At the rev-vdW-DF2 level, monoclinic NbW3Se2S6 in Pm shows a density of states within about 0.4 eV of the Fermi energy of 0.364 states/eV per atom.

According to PW91, the (10-10) surface of MgNi2O3 in P-3m1 (10.3 Å film) (remark: doubtful: it includes the strain energy of another functional's geometry) has a surface energy γ of 2.30 J m-2.

According to PBEsol, WNi4 in I4/m has an atomic volume of 11.3 Å^3/atom. In experiments on it, the volume is 11.67 Å³/atom (diffraction).

According to LDA, Mo_W[0] (site 1 of 2) in trigonal W2Mo2S3Se5 in P3m1 (36 atoms per supercell, pure elements as reference) (remark: doubtful: it includes the strain energy of another functional's geometry) has a formation energy of -0.31 eV.

At the PBEsol level, the (11-20) rhombohedral Y2PtPdBi2 surface in R3m (t_film = 4.7 Å) shows a surface energy γ of 1.11 J m-2.

At the PBEsol+D3(BJ) level, a 2D sheet of hexagonal gallium telluride in P6_3/mmc (3 layers thick) shows an ionization potential (IP) of 4.49 eV. In the lab, GaTe (C2/m) shows an ionisation energy of 4.95 eV.

According to optB88-vdW, the (110) zinc-blende gallium arsenide surface in F-43m (t_film = 4.1 Å) (remark: doubtful: it includes the strain energy of another functional's geometry) has a surface energy γ of 0.58 J m-2. Experimentally, it has a surface energy of 0.73 J/m² (single crystal, (110) face, indentation bend fracture).

At the r2SCAN level, the (11-20) surface of GaAlO3 in R3c (9.8 Å film) shows an ionization potential (IP) of 7.39 eV.

According to PBEsol+D3(BJ), the (110) fcc copper surface (t_film = 6.3 Å) has a density of states within about 0.2 eV of the Fermi energy of 0.281 states/eV per atom.

According to MACE-MPA-0 (machine-learned potential), tetragonal ordered Hf0.25Ti0.75 in P4/mmm has a formation energy from the elements of 0.08 eV per atom.

According to PW91, orthorhombic IrCuAl2 in Pmmm (-3% biaxial strain in the (100) plane) has a density of states within about 0.4 eV of the Fermi energy of 0.331 states/eV per atom.

At the PET-OMat-S (machine-learned potential) level, GaAlNP in P3m1 shows a formation energy from the elements of -0.41 eV per atom.